Calculated properties

gamma-lithium phosphate, (010) plane strained biaxially by +3%, remaining dimensions unchanged / r²SCAN / computed band gap 6.3 eV; vs observed: unstrained Li3PO4 (Pnma): optical gap 8.16 eV (single crystal, 293 K, optical absorption edge at K = 100 cm-1)
Be3CdS4 in #215 / DD-r2SCANH / computed band gap 4.6 eV
Cu2S3 in #166 / HSE06+D3(BJ) / computed band gap 0.0 eV
Ga2Al3NP4 in R3m / r2SCAN+D3(BJ) / computed band gap 0.7 eV
C10H10Br6IN2P in #12, under an applied pressure of 3 GPa / HSE06+D3 / computed band gap 1.4 eV
AuCu2GaTe4 in Fmm2 / HSE06 / computed band gap 0.0 eV
LiCoN in Pmn21, +4.5% biaxial strain in the (010) plane, other dimensions held / PBEsol / computed band gap 0.0 eV
HfTiNbSn in #99, biaxial ε∥ = +1.6%, (001) plane / HISS / computed band gap 0.0 eV